{"formula": "Na3 Sb1 Se4", "sg": "I-43m", "case": "in the Na3SbS4 lattice", "xc": "HSE06@PBE", "calculated band gap [eV]": 1.80}
{"formula": "cubic BaF2", "xc": "HSE06+SOC", "calculated band gap [eV]": 8.58, "experimental value": "band gap 10.6 eV (probably a direct gap, at 298 K, by two-photon absorption)"}
{"formula": "In4 S2 Se1 Te1", "sg": "P3m1", "case": "(0001) plane strained biaxially by +3%", "xc": "HSE03", "remark": "doubtful: the step to a band edge, which was taken from another method's bands, may not hold here", "calculated band gap [eV]": 0.21}
{"formula": "Cd5 Sn1", "sg": "R32", "case": "biaxially strained by +2% in the (0001) plane, cell otherwise fixed", "xc": "PBEsol", "calculated band gap [eV]": 0.00}
{"formula": "monoclinic CoGe", "sg": "C2/m", "case": "(001) plane strained biaxially by +2.4%", "xc": "PBE", "calculated band gap [eV]": 0.00, "experimental value": "unstrained CoGe (P213): band gap 0 eV (metallic, no gap)"}
{"formula": "C1 Ge11", "sg": "P3m1", "case": "(0001) plane strained biaxially by +1.6%", "xc": "SCAN", "calculated band gap [eV]": 0.00}
{"formula": "Br1 Cl2 Na3", "sg": "P-6m2", "case": "(0001) plane strained biaxially by -1.5%", "xc": "GW (G0W0 from PBE)", "calculated band gap [eV]": 6.44}
{"formula": "low-cristobalite AlPO4", "sg": "C2221", "xc": "HSEsol", "calculated band gap [eV]": 7.26, "experimental value": "AlPO4 (phase not stated): optical gap 8.1 eV"}
{"formula": "VPtS2Se2", "sg": "C2/m", "xc": "rVV10", "calculated band gap [eV]": 0.00}
{"formula": "Ag1 Cu3 O2", "sg": "R-3m", "xc": "GW (G0W0 from LDA)", "calculated band gap [eV]": 1.38}
{"formula": "C3 Si2 Sn1", "sg": "Imm2", "xc": "PBE0", "calculated band gap [eV]": 2.58}
{"formula": "Mo1 Se4 W1", "case": "sheet", "xc": "MS2", "calculated band gap [eV]": 1.55}
{"formula": "Sn4S5Se3", "sg": "Cm", "case": "-2.4% uniaxial strain along [010]", "xc": "HSE06@PBE", "calculated band gap [eV]": 1.03, "experimental value": "unstrained SnS1.25Se0.75 (alloy, P-3m1): optical gap 1.71 eV (300 K, piezoreflectance)"}
{"formula": "Br1 Cl4 Na5", "sg": "R-3m", "case": "(11-20) plane strained biaxially by +2.4%", "xc": "PBEsol", "calculated band gap [eV]": 3.93}
{"formula": "Fe3 O6 Ti1", "sg": "R3", "case": "(0001) plane strained biaxially by +2%", "xc": "LDA", "calculated band gap [eV]": 0.00}
{"formula": "AlN", "sg": "P63/mmc", "xc": "HSE06@PBE", "calculated band gap [eV]": 2.93, "experimental value": "AlN (P63mc): band gap 6.0 eV (direct)"}
{"formula": "Ge7 Sn1", "sg": "Pmm2", "case": "(001) plane strained biaxially by +0.8%", "xc": "PBE", "calculated band gap [eV]": 0.00, "experimental value": "Ge7 Sn1 (alloy, Fd-3m): band gap 0.49 eV (film, 4 K, photoluminescence peak)"}
{"formula": "C4 Ge2 Pb3 Si3", "sg": "P3m1", "xc": "PBE", "calculated band gap [eV]": 0.00}
{"formula": "Ge5 Si7", "sg": "P3m1", "xc": "PBEsol", "calculated band gap [eV]": 0.31}
{"formula": "Cr1 Hf1 N3 Ta1", "sg": "Imm2", "case": "in the HfTaNbN3 lattice", "xc": "PBE", "calculated band gap [eV]": 0.00}
{"formula": "beta-PtO2", "case": "biaxially strained by +2.4% in the (001) plane, cell otherwise fixed", "xc": "HSE06@PBE", "calculated band gap [eV]": 1.41, "experimental value": "PtO2 (P-3m1): band gap 1.3 eV (film, optical)"}
{"formula": "moschelite (HgI)", "sg": "I4/mmm", "case": "pressure: 1 GPa", "xc": "PBE0@PBE", "calculated band gap [eV]": 2.50, "experimental value": "HgI (I4/mmm): band gap 2.37 eV (at 300 K, by optical absorption, on a single crystal)"}
{"formula": "Br6 K2 Pt1", "sg": "Fm-3m", "case": "pressure: 2 GPa", "xc": "HSE06@PBE", "calculated band gap [eV]": 1.63}
{"formula": "Ge3 N8 Si3", "sg": "R3", "case": "+4.5% [0001] uniaxial strain, lateral dimensions fixed", "xc": "PBE+D3(BJ)", "calculated band gap [eV]": 2.28}
{"formula": "Ge2 Sb4 Se1 Te7", "sg": "Cm", "xc": "r²SCAN", "calculated band gap [eV]": 0.26}
{"formula": "Cs2 I6 Te1", "sg": "Fm-3m", "case": "sheared by +3.6% between the [110] and [001] axes", "xc": "LDA", "calculated band gap [eV]": 0.96, "experimental value": "unstrained Cs2 I6 Te1 (Fm-3m): band gap 1.5 eV (powder, 300 K, UV-vis absorption)"}
{"formula": "Al1 In1 N5 Sc3", "sg": "Cm", "xc": "GW (G0W0 from PBEsol)", "calculated band gap [eV]": 2.31}
{"formula": "Na2 O4 Sn1 Sr1", "sg": "P-6m2", "case": "+1.6% [0001] uniaxial strain, lateral dimensions fixed", "xc": "GLLB-SC", "calculated band gap [eV]": 1.85}
{"formula": "tetragonal SrHfO3", "sg": "I4/mcm", "xc": "LAK", "calculated band gap [eV]": 4.94, "experimental value": "SrHfO3 (cubic perovskite, Pm-3m): band gap 6.1 eV"}
{"formula": "Al1 C3 Mo4", "sg": "P6_3/mmc", "case": "ε_[11-20] = +1.5%, uniaxial", "xc": "r²SCAN", "calculated band gap [eV]": 0.00}
{"formula": "Nb2 S8 Ti1 V1", "sg": "Cm", "case": "(001) plane strained biaxially by +3%", "xc": "r²SCAN", "calculated band gap [eV]": 0.00}
{"formula": "Sb2 Se1 Te2", "case": "sheet, +0.5% uniaxial strain along the shortest lattice vector", "xc": "HSE06@PBE", "calculated band gap [eV]": 1.14}